Compound, Symmetry, System, Theory, Remark, Calculated energy gap [eV], lab value
α-CdSO4, Pmn21, "+3% biaxial strain in the (100) plane, other dimensions held", HSE06@PBE, -, 4.68, -
MgZn2O3, P-3m1, -, DFT-PBEsol, -, 1.83, "MgZn2O3 (alloy, P63mc): band gap = 3.99 eV (film, optical transmission)"
ordered Mg0.5Zn0.5O, P3m1, "+3% biaxial strain parallel to (0001), zero out-of-plane strain", DFT (LDA), -, 1.60, Mg0.5Zn0.5O (alloy): band gap = 4.5 eV (film)
wurtzite InSb, P63mc, +0.8% biaxial strain in the (0001) plane, PBEsol0, -, 0.62, "unstrained InSb (sphalerite, F-43m): band gap = 0.18 eV (at Γ)"
ordered W0.5Mo0.5SSe, Pm, "-4.5% biaxial strain parallel to (001), zero out-of-plane strain", GW (G0W0@PBE), doubtful, 1.07, "W0.5Mo0.5SSe (alloy, P63/mmc): optical gap = 1.74 eV (nanostructure, UV-Vis absorbance)"
BiSbSeTe2, R3m, at 1.5 GPa, GW (G0W0@PBE), doubtful: the gap is so narrow that the bands may be crossed or inverted, 0.09, -
GeSi2, C2/m, "+3.6% uniaxial strain along [100], other dimensions held", PBE0, -, 1.58, -
B2AsN, R3m, -, GFN1-xTB (tight binding), -, 0.00, -
Hf2ZrS5Se, P3m1, -, DFT (LDA), -, 0.41, -
h-BN, P63/mmc, -0.75% biaxial strain in the (0001) plane, HSE06@PBE, -, 4.87, "unstrained BN (hexagonal, P63/mmc): band gap = 6.4 eV (approximate)"
WSeTe, -, "two-dimensional (2D) nanosheet, under an in-plane biaxial strain of -2.4%", HSE06@PBE, -, 1.77, -
ordered Na0.5Li0.5Cl, P4/mmm, "-4.5% biaxial strain parallel to (001), zero out-of-plane strain", DFT-r2SCAN, -, 6.60, -
InTe (indium monotelluride), -, two-dimensional (2D) nanosheet, DFT-PBE, -, 1.40, -
LiPS3, C2/m, "ε_[010] = -1%, uniaxial", HSE06@PBE, -, 2.82, -
NaSn2As2, R-3m, -, r2SCAN+D3(BJ), -, 0.00, "band gap = 0 eV (a metal, no gap)"
Ti4V3N7, C2/m, "ε_[100] = +2%, uniaxial", DFT (LDA), -, 0.00, -
TaWN, P3m1, -, DFT-PBEsol, -, 0.00, -
HfTa2C2Si, P-3m1, at 2.5 GPa, LAK, -, 0.00, -
VS2 (vanadium disulfide), -, "two-dimensional (2D) nanosheet, keeping the NbS2 lattice", DFT-r2SCAN, doubtful: so small a gap may close between the k-points, 0.04, -
AlOCl (aluminum oxychloride), Pmmn, "ε_[100] = +2%, uniaxial", HSE06@PBE, -, 7.10, -
ordered InTa0.5Nb0.5O4, I-4m2, -, DFT (LDA), -, 2.48, -
Nb2SiC, P4/mmm, -, DFT-r2SCAN, -, 0.00, -
Zn2HfSnO6, R3, -, HSE06@PBE, -, 4.27, -
TiTaCSi, R3m, -, revTPSS, -, 0.00, -